PBE+D3(BJ) run on HfCl3 [P63/mcm], at 2 GPa finished: volume per atom = 23.3 Å³/atom
PBE run on Er2FeC4 [Ibam] finished: volume per atom = 12.6 Å³/atom
CHGNet 0.3.0 (machine-learned potential) run on Zr₂Si [I4/mcm, #140] finished: volume per atom = 19.6 Å³/atom [measured: volume 19.29 Å³/atom (diffraction)]
PBE run on Pt₂BaS₃ [P4₁2₁2, #92], -1.6% equibiaxial strain in (001) finished: volume per atom = 23.9 Å³/atom [measured: unstrained Pt2BaS3 (P41212): volume 23.55 Å³/atom (diffraction)]
PBE run on Ti₅C₂N₃ [I4/mmm, #139] finished: volume per atom = 9.8 Å³/atom
r2SCAN run on NbN [P6₃mc, #186] finished: volume per atom = 13.1 Å³/atom [measured: NbN (Fm-3m): volume 10.57 Å³/atom (diffraction)]
PBEsol run on ZnSiN₂ [R3m, #160], -1.6% equibiaxial strain in (0001) finished: volume per atom = 10.2 Å³/atom
PBE run on Al₂Co [Cmmm, #65], under 5 GPa finished: volume per atom = 12.5 Å³/atom
r2SCAN run on Ga7P2As5 [R3m] finished: volume per atom = 22.0 Å³/atom
AM05 run on ordered Mg₀.₇₅Cd₀.₂₅O [Pm3̄m, #221], -1.5% equibiaxial strain in (111) finished: volume per atom = 10.4 Å³/atom
PBE run on Co [Fm-3m] finished: volume per atom = 10.9 Å³/atom [measured: volume 11.13 Å³/atom (291 K, diffraction)]
MS2 run on Li [Im-3m] (remark: doubtful: the k-mesh, or the interpolation on it, may be too coarse) finished: volume per atom = 20.2 Å³/atom [measured: volume 21.61 Å³/atom (293 K, diffraction)]